{"formula": "TiW2Al", "sg": "Fm-3m, cubic", "xc": "DFT-PBEsol", "DOS near EF (about ±0.2 eV) [states/eV per atom]": 1.490, "mean carrier speed at the Fermi energy [10⁵ m/s]": 2.821}
{"formula": "rock-salt PbTe", "sg": "Fm-3m, cubic", "xc": "DFT-PBE", "cell volume per atom [Å3/atom]": 35.8, "measured": "volume = 33.61 Å³/atom (298 K, diffraction)"}